First-principles data

Al$_6$CoIr$_2$Ti$_3$ (Cmmm, no. 65) was studied in HISS, where its DOS near E$_F$ (about ±0.4 eV) equals 0.371 states/eV per atom.
Hf$_2$Sn (P6$_3$/mmc, no. 194) was studied in HSE06, where its formation energy from the elements equals -0.33 eV atom⁻¹.
cristobalite-like BO$_4$P (pressure: 12 GPa) was studied in MS2, where its volume per atom equals 9.0 Å^3/atom. Experimentally, BO4P (I-4) at ambient pressure has a volume of 10.38 Å³/atom (diffraction).
AuBiOTe (Cmme, no. 67) (pressure: 1.5 GPa) was studied in HSE06 (remark: without LO-TO splitting), where its maximum zone-center phonon frequency (no LO-TO splitting) equals 384 cm⁻¹.
BaCu$_2$Mg$_2$ (Fmmm, no. 69) was studied in HSE06, where its DOS near E$_F$ (about ±0.4 eV) equals 0.474 states/eV per atom.
Within r2SCAN, BiOPSr$_4$ (I4mm, no. 107) is found to have a volume per atom of 29.4 Å^3/atom.
Within r2SCAN+D3(BJ), ordered Bi$_2$S$_{1.5}$Se$_{0.5}$Te (R3m, no. 160) is found to have a volumetric mass density of 7.189 g cm⁻³, an average nearest-neighbor distance of 2.894 Å, a length of lattice vector a of 4.162 Å, a c lattice constant of 58.49 Å and a mean first-shell distance ⟨R⟩ for the Bi site of 2.943 Å.
Within rVV10, AgNCO (Cmcm) (+2% biaxial strain in the (100) plane) is found to have a volume per atom of 15.2 Å^3/atom.
CoPdAgIn (Pmmm) (+4.5% shear strain between [001] and [010]) was studied in v2-sregTM, where its DOS near E$_F$ (about ±0.2 eV) equals 0.405 states/eV per atom, its mean magnitude of the group velocity on the Fermi surface equals 4.950 10⁵ m/s, its electron spin polarization in an energy window around E$_F$ equals -14.16 % and its maximum site-projected spin moment equals 1.727 Bohr magnetons.
S$_3$Sc$_4$SeTe$_3$ (C2, no. 5) was studied in r2SCAN, where its electron effective mass m* equals 0.34 m_e.
IPSr$_2$ (P$\bar{3}$m1, no. 164) was studied in PET-OMat-S (machine-learned potential), where its c$_{44}$ equals 5.80 GPa, its ν (Hill average) equals 0.297, its polycrystalline longitudinal sound velocity equals 3.307 km/s, its polycrystalline transverse sound velocity equals 1.776 km/s and its Debye temperature Θ$_D$ from the average sound velocity equals 179.4 K.
ordered LaPtI$_{0.75}$Br$_{0.25}$ (Cm, no. 8) was studied in r2SCAN+D3(BJ), where its formation energy from the elements equals -1.62 eV atom⁻¹.
Within HSE06, Bi$_2$BrLaO$_4$ (P4/mmm, no. 123) is found to have a computed min. direct gap of 2.870 eV.
Within PBEsol+D3(BJ), BiInO$_6$Sb$_2$ (Pc, no. 7) (remark: doubtful: it includes the strain energy of another functional's geometry) is found to have a formation energy from the elements of -1.37 eV atom⁻¹.
Within r2SCAN, CuMnNi (I4mm, no. 107) is found to have a lowest zone-centre optic mode frequency (negative when imaginary) of 214.2 cm⁻¹.
Within r2SCAN, MoTaTiW (P4mm, no. 99) is found to have a basal-plane ρλ of 4.992 10⁻¹⁶ Ω m² and a ρλ along the c-axis of 5.243 10⁻¹⁶ Ω m².
NRhTi$_2$ (R$\bar{3}$m, no. 166) was studied in PBEsol, where its volume per atom equals 12.0 Å^3/atom.
α-MgCl2 (R-3m) was studied in rev-vdW-DF2 (remark: doubtful), where its c-axis component of the lattice thermal conductivity tensor at room temperature equals 1.387 W m⁻¹ K⁻¹.
NaCdSb (P4/nmm) was studied in PET-OMat-S (machine-learned potential) (remark: without LO-TO splitting), where its maximum zone-center phonon frequency (no LO-TO splitting) equals 139 cm⁻¹.
MnRb$_2$S$_4$Sn (I$\bar{4}$2m, no. 121) was studied in N12, where its formation energy from the elements equals -0.69 eV atom⁻¹.
Within PBEsol, ordered In$_{0.25}$Al$_{0.75}$P$_{0.75}$Sb$_{0.25}$ (P3m1, no. 156) (using the GaAl$_3$P$_3$Sb cell parameters) (remark: without LO-TO splitting) is found to have a maximum zone-center phonon frequency (no LO-TO splitting) of 469 cm⁻¹.
Br$_6$Cu$_2$Sn (R$\bar{3}$, no. 148) was studied in HSE06+D3, where its computed min. direct gap equals 1.635 eV.
Within PBEsol, Ir$_3$Mn$_2$RhTa$_2$ (Fmmm, no. 69) is found to have a bulk modulus B$_0$ of 280 GPa.
Hf$_4$N (Cmmm, no. 65) was studied in SCAN+rVV10, where its volume per atom equals 18.0 Å^3/atom.
Within PET-MAD-S 1.6 (machine-learned potential), AlB4N5 (I-4) (+4.5% biaxial strain in the (001) plane) is found to have a lattice thermal conductivity at room temperature, averaged over x, y and z of 99.68 W m⁻¹ K⁻¹, a phonon thermal conductivity κ$_{ph}$ in the plane normal to c at room temperature of 97.95 W m⁻¹ K⁻¹, a c-axis component of the lattice thermal conductivity tensor at room temperature of 103.2 W m⁻¹ K⁻¹ and an isotopically pure lattice thermal conductivity κ$_{pure}$ at room temperature, averaged over x, y and z of 106.0 W m⁻¹ K⁻¹.
Within WC, ordered CdGe$_{0.5}$Si$_{0.5}$As$_{1.5}$P$_{0.5}$ (P1, no. 1) (remark: doubtful: it includes the strain energy of another functional's geometry) is found to have a formation energy referenced to the I$\bar{4}$ phases of Cd$_2$GeSiP$_4$ and Cd$_2$GeSiAs$_4$ of 2.612 meV/atom.
Within PBEsol, AlFe$_2$Si (P4/mmm, no. 123) ((100) plane strained biaxially by -2.4%) (remark: without LO-TO splitting) is found to have a maximum zone-center phonon frequency (no LO-TO splitting) of 427 cm⁻¹.
Cd$_2$Ti (P6/mmm, no. 191) was studied in PBEsol (remark: without LO-TO splitting), where its maximum zone-center phonon frequency (no LO-TO splitting) equals 187 cm⁻¹.
Y3Sc2InN6 (C2/m) (+3.6% uniaxial strain along [010]) was studied in AM05, where its total energy per atom referenced to zero strain equals 12.90 meV/atom and its uniaxial normal stress (compression negative) equals 8.411 GPa.
Within PBEsol, Pb2AlTaO6 (Fm-3m) (at 6 GPa) is found to have a lowest zone-centre optic mode frequency (negative when imaginary) of 12.09 cm⁻¹.
Within PBEsol, AlSiTa$_6$ (Pm$\bar{3}$, no. 200) is found to have a formation energy from the elements of -0.21 eV atom⁻¹.
Within r2SCAN, AlPt$_2$W (P4/mmm, no. 123) is found to have a formation energy from the elements of -0.55 eV atom⁻¹.